First-principles data

NbSiC2 (space group P63mc) by PBE -> electronic DOS in a window of about ±0.2 eV centered on the Fermi energy 0.415 states/eV per atom
beta-HgS (space group F-43m) by Stillinger-Weber (force field) -> V/N 25.1 Å³/atom [experimental value: volume = 25.05 Å³/atom (diffraction)]
Mg2CeCu9 (space group P63/mmc), -2% biaxial strain in the (11-20) plane by LDA -> εzz (z normal to the (11-20) plane) 1.896 %
fcc Ir (space group Fm-3m) by PBEsol -> V/N 14.1 Å³/atom [experimental value: volume = 14.15 Å³/atom (diffraction)]
rutile titanium(IV) oxide, biaxial ε∥ = +1.5%, (001) plane by GFN1-xTB (tight binding) -> V/N 9.5 Å³/atom [experimental value: unstrained TiO2 (P42/mnm): volume = 10.41 Å³/atom (diffraction)]
Pt₄Ni₄Ge₃Si₅ (space group Pm) by MACE-MPA-0 (machine-learned potential) -> E_f -0.51 eV atom⁻¹
ZrNCl, sheet, -0.75% uniaxial strain in its plane, at right angles to a shortest lattice vector by PBE0@PBE -> calculated E_gap 3.81 eV
ZrHfO₄ (space group P-4m2), under 3 GPa by PBE -> V/N 11.2 Å³/atom
Pb3HfNb2O9 (space group Cmmm), -1.2% biaxial strain in the (001) plane by r²SCAN -> electronic DOS in a window of about ±0.4 eV centered on the Fermi energy 0.299 states/eV per atom, mean in-plane normal stress in the tension-positive convention -4.969 GPa
CdCu₃S₄ (space group P3m1) by PET-MAD-S 1.6 (machine-learned potential) -> arithmetic mean of the Voigt and Reuss shear moduli 17.70 GPa, Young's modulus (Voigt–Reuss–Hill average) 49.40 GPa, elastic tensor component C11 101.7 GPa, elastic tensor component C12 65.57 GPa, elastic tensor component C13 61.74 GPa, elastic tensor component C33 130.6 GPa
Ca₂ZrTiO₆ (space group Pmm2) by r²SCAN (remark: doubtful: it includes the strain energy of another functional's geometry) -> E_f -3.46 eV atom⁻¹
NiAuIn (space group P6₃/mmc), lattice parameters set to NiCoIn values by PW91 -> electronic DOS in a window of about ±0.2 eV centered on the Fermi energy 0.427 states/eV per atom, max. atomic spin moment ms 0.000 μ_B
CoZnS₂ (space group Cm) by LDA -> magnetic moment 0.00 Bohr magnetons per atom
NaV4Fe3O12 (space group R-3) by PBE+U -> E_f -2.13 eV atom⁻¹
BaLaNi₂O₆ (space group P4/mmm) by AM05 (remark: doubtful: it includes the strain energy of another functional's geometry) -> E_f -1.90 eV atom⁻¹
Al₂NP (space group R3m), shear strain of +1.12% between the [0001] and [1-100] directions by PBE+D3(BJ) -> min. optical phonon freq. at Γ (imag. as negative) 148.5 cm⁻¹